Simulation summary

MgFe2O4 (I4_1/amd), neutral magnesium antisite on the iron site (Mg_{Fe}), periodic cell with 28 atoms by PBEsol (remark: doubtful: the moment doesn't fit the electron count, so bands are partly filled on this k-mesh) => M_tot per cell 5.895 Bohr magnetons, largest on-site spin moment 3.685 Bohr magnetons
InGa5P3As3 (P31m) by r2SCAN => E_form -0.44 eV atom⁻¹
HfVO4 (P2_1) by r2SCAN => total magnetic moment per atom 0.17 μB per atom
InGaAlAs3 (11-20) surface (P3m1), 8.2 Å slab by revPBE => surface energy 0.47 J m-2
ordered Ta0.5Nb0.5N (P-3m1), neutral niobium monovacancy (V_{Nb}), 32-atom simulation cell, with respect to the elemental phases by PBEsol => ΔEf 2.30 eV
Ti4PdPt3Sn2Si2 (Cmm2) by rSCAN => E_form -0.88 eV atom⁻¹
Ni2GeSi (Pmn21), (100) surface, 5.1 Å film by PET-OMat-S (machine-learned potential) => surface energy 1.48 J m-2
Co6MoSi6 (10-11) surface (P6/mmm), 3.7 Å slab by PBE => ⟨dNN⟩ 2.232 Å, slab thickness between the outermost nuclei 4.217 Å, min. internuclear distance 2.159 Å
ordered In0.5Ga0.5P (Cm), arsenic-for-phosphorus substitution (As_{P}) (site 2 of 6), substituted fraction x = 1/18 by MACE-MPA-0 (machine-learned potential) => substitutional energy 0.13 eV
L12 Fe3Ni (Pm-3m), (111) surface, 6.0 Å film by vdW-DF => DOS within ~0.2 eV of EF 1.101 states/eV per atom, spin polarization near the Fermi level -60.30 %, largest on-site spin moment 2.747 Bohr magnetons
Sn4Te5SSe2, sheet by PBE (remark: doubtful: it includes the strain energy of another functional's geometry) => E_form -0.11 eV atom⁻¹
chalcopyrite CuInSe2 (I-42d), (110) surface, 8.3 Å film by PBE => IP 5.00 eV [experimental value: CuInSe2 (I-42d): ionisation energy 5.65 eV (single crystal, (011) face, photoelectron spectroscopy)]